formula; space group; theory; result; experimental value
Na3AlP2; Ibam; DD-r²SCANH; calculated E_gap 2.73 eV; -
AlSiCN; P3m1; evGW0; calculated E_gap 4.55 eV; -
PrPdSn; Pnma; DFT (PBE); V/N 24.2 Å³ per atom; volume 23.26 Å³/atom (diffraction)
Y3Au2; P4/mbm; DFT (PBE); net magnetization 0.00 μB per atom; -
MnBe; P63/mmc; DFT (r2SCAN); "rigidity modulus 97 GPa; modulus of elasticity in tension 219 GPa"; -
K3AuCl2; I4/mmm; hybrid DFT (HSE06); calculated E_gap 3.50 eV; -
Rb2NaLaP2; Ibam; DFT (r2SCAN); net magnetization 0.00 μB per atom; -
Cs16Lu5Al11O32; P1; hybrid DFT (HSE06); V/N 20.7 Å³ per atom; -